Formula; Symmetry; System; Functional; Remark; Result; experiment
InBP2; P3m1; +2% uniaxial strain along [0001]; DFT-LDA; -; DOS near EF (about ±0.2 eV) 0.142 states/eV per atom; -
Cd4Si3GeN8; P1; on the lattice of Zn4Si3GeN8; r2SCAN meta-GGA; -; effective mass of electrons 0.35 mₑ; -
rock-salt LiCl; Fm-3m; -; PBE+D3; -; computed smallest valence-to-conduction band gap at the same k-point 6.428 eV; band gap = 9.4 eV
TiSi; Cmmm; +1.6% biaxial strain in the (010) plane, other dimensions held; DFT (PBE); -; lowest zone-center optical phonon frequency (negative if imaginary) 127.2 1/cm; -
Nb2Ti6Si7Ge; Pmmm, orthorhombic; at 6 GPa; DFT-LDA; -; DOS near EF (about ±0.4 eV) 0.589 states/eV per atom; -
Hf2CSe2; I4/mmm; -; PBE+D3(BJ); doubtful; DOS near EF (about ±0.2 eV) 0.109 states/eV per atom; -
ZnSiN2; P21/c; -1.5% biaxial strain in the (001) plane; HSE06 hybrid DFT; -; computed bandgap 4.5 eV; -
Ni2AuAg; Pmm2, orthorhombic; -2% uniaxial strain along [100]; DFT (PBEsol); -; "unit-cell parameter a 2.662 Å; unit-cell edge length b 4.337 Å; c 4.753 Å; theoretical density 12.78 g/cm³; mean nearest-neighbour distance 2.656 Å; shortest Ag nearest-neighbour distance 2.662 Å"; -
w-BN; -; -1% biaxial strain in the (10-10) plane; PET-OMAD-S (machine-learned potential); -; lowest zone-center optical phonon frequency (negative if imaginary) 443.0 1/cm; -
bcc Fe; -; -; DFT (PBEsol); -; mean atomic volume 11 Å3/atom; volume = 11.76 Å³/atom (298 K, diffraction)
ZnAl2SiO6; P-3m1, trigonal; at 3 GPa; PBE+D3(BJ); -; effective mass of electrons 0.43 mₑ; -
Si3Sb4; P31c; -; DFT (PBEsol); without LO-TO splitting; highest Γ-point phonon frequency 340 1/cm; -
LaYO3; P3m1; -0.5% biaxial strain in the (10-10) plane; DFT (PBEsol); -; mean atomic volume 15 Å3/atom; -
Au3In2Bi; C2/m, monoclinic; -; PET-OMat-S (machine-learned potential); without LO-TO splitting; highest Γ-point phonon frequency 129 1/cm; -
TiCrO4; Pmn21; +2.25% shear strain between [010] and [001]; r2SCAN meta-GGA; -; magnetic moment 0.3 μ_B/atom; -
Hf2Zn; I4/mmm, tetragonal; -; DFT (PBE); -; "unit-cell parameter a 3.238 Å; c 11.33 Å; theoretical density 11.81 g/cm³; mean nearest-neighbour distance 2.915 Å"; a = 3.25, c = 11.21 Å (MoSi2 type)
WMoO6; Amm2, orthorhombic; +3.6% shear strain between [100] and [010]; HSE06@PBE; -; computed smallest valence-to-conduction band gap at the same k-point 2.910 eV; -
PbWO4; I41/amd, tetragonal; -; PET-MAD-S 1.6 (machine-learned potential); -; bulk modulus B0 69 GPa; PbWO4 (I41/a): bulk modulus = 67 GPa
Ba2TiRuO6; P4/mmm, tetragonal; -1% biaxial strain in the (001) plane; DFT (PBEsol); -; "DOS near EF (about ±0.2 eV) 0.369 states/eV per atom; spin polarization near the Fermi level 11.06 %; strain-induced change in total energy 3.317 meV per atom; avg. in-plane stress (+ = tension) -3.841 GPa"; -
HfMoSe5; I4mm, tetragonal; at 2 GPa; DFT (PBEsol); -; mean atomic volume 38 Å3/atom; -
Ga2TeSe; P-6m2, hexagonal; P-6m2 order with 30% unlike pairs; PBEsol+D3; doubtful: it includes the strain energy of another functional's geometry; energy per atom referenced to the P3m1-ordered phase with 40% unlike pairs 0.072 meV per atom; -
CaZrO3; P3m1, trigonal; +2% biaxial strain in the (0001) plane; DFT-LDA; -; "unit-cell parameter a 3.596 Å; c 5.468 Å; theoretical density 4.862 g/cm³; mean nearest-neighbour distance 2.131 Å; shortest O nearest-neighbour distance 1.964 Å; longest O bond length in the first coordination shell 2.577 Å"; unstrained CaZrO3 (perovskite type, Pnma): density = 4.621 g/cm³ (X-ray cell volume)
TiSiC2; P3m1, trigonal; -; r2SCAN meta-GGA; doubtful; directional harmonic mean hole mass ⟨1/mh*⟩⁻¹ 0.773 mₑ; -
La7Ni3; P63mc, hexagonal; +4.5% shear strain between [11-20] and [0001]; DFT (PBEsol); -; "DOS near EF (about ±0.4 eV) 1.092 states/eV per atom; strain-induced change in total energy 2.412 meV per atom; shear stress component 0.615 GPa"; -